First-principles data

spinel CdAl2O4 (Fd-3m); PBE0@PBE; computed smallest direct gap: 4.933 eV
2H-SiC (P63mc), started as wurtzite; PBEsol; computed smallest direct gap: 3.859 eV [observed: SiC (cubic, F-43m): smallest direct gap = 6.0 eV (300 K)]
BaAgAs (P6₃/mmc, hexagonal); HSE06; computed smallest direct gap: 0.590 eV
ordered Hf₀.₅Zr₀.₅SnS₄ (P3m1, trigonal), +0.8% biaxial strain in the (0001) plane; HSE06@PBE; computed smallest direct gap: 2.587 eV
ordered Hf₀.₂₅Ti₀.₂₅Zr₀.₅O₂ (P1̄, triclinic), -1.5% biaxial strain in the (001) plane; HSE06; computed smallest direct gap: 4.074 eV
Sn3S5Se (P3m1), +1.5% biaxial strain in the (0001) plane; PBE0@PBE; computed smallest direct gap: 2.544 eV
magnesium germanium nitride (P3m1, trigonal); HSE06; computed smallest direct gap: 1.448 eV [observed: MgGeN2 (Pna21): band gap = 4.28 eV (film, optical transmittance)]
Pb2ZrSnO6 (P4/mmm); AM05; computed smallest direct gap: 2.434 eV
LaBiAl₂O₆ (I4̄2m, tetragonal), +3.6% biaxial strain in the (001) plane; PBE0@PBE; computed smallest direct gap: 4.617 eV
InPS₄ (I4̄, tetragonal), -1% biaxial strain in the (001) plane; PBE0@PBE; computed smallest direct gap: 4.260 eV [observed: unstrained InPS4 (I-4): band gap = 3.44 eV]
wurtzite SiGe (P63mc), +3% biaxial strain in the (0001) plane; HSE06; computed smallest direct gap: 0.546 eV
α-quartz silicon(IV) oxide; GW (G₀W₀@PBEsol); computed smallest direct gap: 9.181 eV [observed: SiO2 (P42/mnm): optical gap = 8.75 eV (single crystal, 290 K, optical absorption threshold)]